[rigid-ion Morse (force field)] rhombohedral aluminum(III) oxide (R3m, #160), +0.75% biaxial strain in the (0001) plane: energy relative to the unstrained cell = 1.639 meV/atom, mean in-plane stress, positive in tension = 3.915 GPa
[GGA-PBE] tetragonal TaSbS5 (I4mm, #107): volume = 34.6 Å³ per atom
[r2SCAN+rVV10] NbZrS2Te2, sheet, +2.4% biaxial strain in its plane: density of states within about 0.2 eV of the Fermi level = 0.585 states/eV per atom
[GGA-PBEsol] α-trigermanium tetranitride, at 4 GPa: change in volume = -2.194 %
[LDA] rhombohedral dichromium tritelluride (R-3, #148), +1% biaxial strain in the (11-20) plane: net magnetic moment = 1.21 μB per atom [experimental value: unstrained Cr2Te3 (P-31c): net moment 0.8 μB/atom (from magnetisation measurements)]
[PBE+U] monoclinic Cr8NiCd3O16 (Cm, #8): lattice constant a = 10.60 Å, lattice constant b = 6.188 Å, lattice constant c = 10.59 Å, β of the conventional cell = 108.9 °
[HSE06@PBE] monoclinic lithium metaborate (P21/c, #14), -1.5% uniaxial strain along [001]: computed smallest direct gap = 7.577 eV [experimental value: unstrained LiBO2 (P21/c): optical gap 7.56 eV (vacuum-UV transmission cutoff)]
[PW91] trigonal HgCdSSe (P3m1, #156) (remark: without LO-TO splitting): highest zone-center phonon frequency = 243 cm⁻¹
[PBE0] cubic strontium titanium trioxide (Pm-3m, #221), -1.2% uniaxial strain along [111]: computed smallest direct gap = 4.322 eV [experimental value: unstrained SrTiO3 (cubic perovskite, Pm-3m): smallest direct gap 3.77 eV (single crystal, 300 K, spectroscopic ellipsometry)]
[GGA-PBE] sulvanite-type copper tantalum telluride: mean electron effective mass = 1.00 electron masses
[GGA-PBEsol] orthorhombic TaTiLi2 (Pmm2, #25): volume = 16.7 Å³ per atom
[LDA] Ag2Y (Fd-3m): density = 8.500 g/cm³, mean distance to the nearest neighbour = 2.920 Å, lattice constant a = 7.809 Å, mean distance from the Ag site to its 6 nearest neighbours = 2.761 Å
[SCAN] wurtzite beryllium telluride, +1.5% uniaxial strain along [11-20]: energy relative to the unstrained cell = 1.671 meV/atom, uniaxial stress, positive in tension = 1.583 GPa
[GGA-PBE] NaLiNb2O6 (R3), +1.5% biaxial strain in the (0001) plane: energy relative to the unstrained cell = 2.580 meV/atom, mean in-plane stress, positive in tension = 2.611 GPa
[PET-OMAD-S (machine-learned potential)] monoclinic Ga2YN3 (Cm, #8): volume = 13.4 Å³ per atom
[GGA-PBEsol] spinel CoNi2S4 (Fd-3m), +1.2% biaxial strain in the (001) plane: density of states within about 0.4 eV of the Fermi level = 0.527 states/eV per atom, energy relative to the unstrained cell = 3.346 meV/atom, mean in-plane stress, positive in tension = 2.984 GPa
[GGA-PBEsol] tetragonal NbTiSr2O6 (P4/mmm, #123), +1.6% uniaxial strain along [001], other dimensions held: density of states within about 0.2 eV of the Fermi level = 0.194 states/eV per atom, energy relative to the unstrained cell = 3.416 meV/atom, uniaxial stress, positive in tension = 5.313 GPa
[GGA-PBEsol] orthorhombic Ti2PbCaO6 (Pmm2, #25) (remark: doubtful): hole mass (harmonic mean over directions) = 1.384 m_e
[SevenNet-l3i5 (machine-learned potential)] tetragonal TiZrSr2O6 (I4/m, #87): formation energy = -3.18 eV per atom
[r²SCAN] YGaO3 (C2/m): density = 5.489 g/cm³, mean distance to the nearest neighbour = 2.014 Å, lattice constant a = 11.41 Å, lattice constant b = 3.250 Å, lattice constant c = 6.949 Å, β of the conventional cell = 104.0 °
[HSE] HfSSe, nanosheet: ionization potential = 6.19 eV
[r²SCAN] MoSi2-type Zr2Cu: volume = 19.3 Å³ per atom [experimental value: volume 19.33 Å³/atom (diffraction)]
[GGA-PBE] rhombohedral Ga6P5As (R3, #146): formation energy = -0.40 eV per atom
[LDA] alpha-trimagnesium dibismuthide: computed band gap = 0.00 eV [experimental value: Mg3Bi2 (amorphous): band gap 0.15 eV (film)]